| crystal | symmetry | case | method | remark | heat of formation [eV atom⁻¹] | lab value |
|---|---|---|---|---|---|---|
| Mn$_{3}$Ir | P6$_{3}$/mmc | - | MACE-MPA-0 (machine-learned potential) | - | -0.21 | - |
| Mg$_{2}$ZnSi$_{3}$N$_{6}$ | Cm | - | PBE+D3(BJ) | - | -0.80 | - |
| NiCuAl | P3m1 | - | PBEsol | - | -0.23 | - |
| scheelite-type lead tungstate | I4$_{1}$/a | - | PBEsol | - | -1.95 | formation enthalpy -1121.3 kJ/mol (tetragonal, 298 K) |
| TiNiSi | P$\bar{6}$2m | - | PBEsol | - | -0.76 | - |
| HfPdSi | Pnma | - | SevenNet-0 (machine-learned potential) | - | -0.96 | - |
| ZnSiAsBi | R3m | - | WC | doubtful: it includes the strain energy of another functional's geometry | 0.05 | - |
| 2H-WSSe | - | freestanding sheet, 1 layer | r2SCAN+rVV10 | doubtful: it includes the strain energy of another functional's geometry | -0.71 | - |
| chalcopyrite cadmium germanium arsenide | I$\bar{4}$2d | - | LDA | - | -0.03 | formation enthalpy -64.8 kJ/mol |
| ScHfCo2 | Fm-3m | - | PBE | - | -0.41 | - |
| Al$_{4}$As$_{3}$P | P$\bar{4}$3m | - | r²SCAN | - | -0.66 | - |
| In$_{2}$Ga$_{3}$As$_{4}$Sb | R3m | - | r²SCAN | - | -0.36 | - |
| Cs2CdHgCl6 | Fm-3m | - | PET-OMat-S (machine-learned potential) | - | -1.49 | - |
| TaNbP$_{2}$ | Cm | - | LDA | doubtful: it includes the strain energy of another functional's geometry | -1.06 | - |
| B33 ZrNi | Cmcm | - | r²SCAN | doubtful: it includes the strain energy of another functional's geometry | -0.46 | formation enthalpy -101 kJ/mol (298 K, direct synthesis calorimetry) |
| TaWSi$_{4}$ | Cmmm | - | SevenNet-l3i5 (machine-learned potential) | - | -0.37 | - |
| K$_{2}$MgZnF$_{6}$ | Fm$\bar{3}$m | - | PBEsol | - | -2.93 | - |
| SiGe$_{3}$N$_{4}$O$_{2}$ | P1 | - | LDA | - | -1.17 | - |
| ScZnAlO$_{4}$ | R3m | - | MACE-MPA-0 (machine-learned potential) | - | -2.88 | - |
| CoPtCu | P3m1 | - | PBEsol | - | 0.04 | - |
| CaYScTe$_{2}$Se$_{2}$ | P2/m | - | RPBE | - | -1.60 | - |
| InGaS$_{2}$ | - | freestanding sheet | LDA | doubtful: it includes the strain energy of another functional's geometry | -0.63 | - |
| Bi₂SSeTe | R3m | freestanding sheet, 1 layer | PBE+D3(BJ) | - | -0.31 | - |
| W$_{2}$MoSi$_{6}$ | Fmmm | - | MACE-MPA-0 (machine-learned potential) | - | -0.41 | - |
| TaWMo$_{2}$ | Fm$\bar{3}$m | - | PET-OMAD-S (machine-learned potential) | - | -0.12 | - |
| rhombohedral Sb2Se3 | R-3m | sheet, 1 layer | PBE+D3(BJ) | - | -0.20 | - |
| TaNbN$_{2}$ | P3m1 | - | PBE | doubtful: it includes the strain energy of another functional's geometry | -1.11 | - |
| DyPtBi | F$\bar{4}$3m | - | r²SCAN | - | -0.98 | - |
| dinickel germanide (Ni$_{2}$Ge) | Pnma | - | PET-OMat-S (machine-learned potential) | - | -0.30 | formation enthalpy -111 kJ/mol, or -0.383 eV/atom |
| PbHg$_{2}$SeTe$_{2}$ | Cm | - | PBEsol | - | -0.20 | - |
| Ba$_{2}$CaB$_{2}$O$_{6}$ | C2/m | - | PBEsol | - | -2.93 | - |
| AuCuAl$_{2}$ | P2$_{1}$/m | - | PBEsol | - | -0.27 | - |